DFT results

r2SCAN-L run on TlP (space group I4/m), under an applied pressure of 1 GPa finished: average DOS within approximately ±0.2 eV of the Fermi level = 0.328 states/eV per atom
DFT-LDA run on V7Rh (space group Im-3m) finished: average DOS within approximately ±0.2 eV of the Fermi level = 1.118 states/eV per atom
GGA-PBEsol run on NiSn (space group P2_1/m), fixed CuSn cell finished: average DOS within approximately ±0.2 eV of the Fermi level = 0.647 states/eV per atom, mean Fermi speed = 5.333 10⁵ m/s
r²SCAN run on ordered CdS0.5Te0.5 (space group R-3m) finished: average DOS within approximately ±0.2 eV of the Fermi level = 0.195 states/eV per atom
SCAN run on MoNi2Al (space group P4/mmm) finished: average DOS within approximately ±0.2 eV of the Fermi level = 0.765 states/eV per atom, mean Fermi speed = 3.707 10⁵ m/s
WC run on NiPd5 (space group P-62m) finished: average DOS within approximately ±0.2 eV of the Fermi level = 1.884 states/eV per atom, spin polarization around the Fermi energy = -58.89 %, maximum site-projected spin moment = 0.979 Bohr magnetons
r²SCAN run on Nb2B (space group R-3m) finished: average DOS within approximately ±0.2 eV of the Fermi level = 0.973 states/eV per atom
GGA-PBEsol run on NiAl4Si (space group P4/mmm) finished: average DOS within approximately ±0.2 eV of the Fermi level = 0.335 states/eV per atom
r²SCAN run on Sn4CGe3 (space group P-4m2) finished: average DOS within approximately ±0.2 eV of the Fermi level = 0.099 states/eV per atom
AM05 run on CeCuGe (space group P6_3/mmc), +1.6% equibiaxial strain in (0001) finished: average DOS within approximately ±0.2 eV of the Fermi level = 2.752 states/eV per atom, spin polarization around the Fermi energy = 72.11 %, maximum site-projected spin moment = 0.642 Bohr magnetons, strain energy = 3.685 meV per atom, average in-plane stress (σ_xx + σ_yy)/2 (tensile > 0) = 1.973 GPa; vs measured: unstrained CeCuGe (P63/mmc): ordered moment 1.11 μB (for Ce, 1.5 K, neutron powder diffraction)
DFT-LDA run on ZrMoN (space group P4/nmm), +0.5% uniaxial strain along [110] finished: average DOS within approximately ±0.2 eV of the Fermi level = 0.431 states/eV per atom
r²SCAN run on MgRh5 (space group P-62m), -1% equibiaxial strain in (0001) finished: average DOS within approximately ±0.2 eV of the Fermi level = 1.147 states/eV per atom, strain energy = 3.744 meV per atom, average in-plane stress (σ_xx + σ_yy)/2 (tensile > 0) = -4.216 GPa
rVV10 run on V2Sn (space group I4/mmm) finished: average DOS within approximately ±0.2 eV of the Fermi level = 0.705 states/eV per atom, mean Fermi speed = 3.160 10⁵ m/s
HSE run on TaB (space group Cmcm), -0.75% uniaxial strain along [001] finished: average DOS within approximately ±0.2 eV of the Fermi level = 0.188 states/eV per atom, mean Fermi speed = 7.322 10⁵ m/s, strain energy = 0.992 meV per atom, stress along the uniaxial loading direction (positive for tension) = -3.881 GPa
GGA-PBEsol run on ordered Hf0.5Zr0.5Co2 (space group F-43m) finished: average DOS within approximately ±0.2 eV of the Fermi level = 1.281 states/eV per atom, isotropic shear modulus μ (Hill approximation) = 103.6 GPa, Hill-averaged Young's modulus = 267.6 GPa, elastic stiffness c11 = 326.7 GPa, elastic stiffness c12 = 157.2 GPa, elastic stiffness c44 = 118.5 GPa
GGA-PBEsol run on CaIrNiSi2 (space group I-4m2) finished: average DOS within approximately ±0.2 eV of the Fermi level = 0.544 states/eV per atom, isotropic shear modulus μ (Hill approximation) = 67.01 GPa, Hill-averaged Young's modulus = 171.4 GPa, elastic stiffness c11 = 203.8 GPa, elastic stiffness c12 = 69.03 GPa, elastic stiffness c13 = 103.2 GPa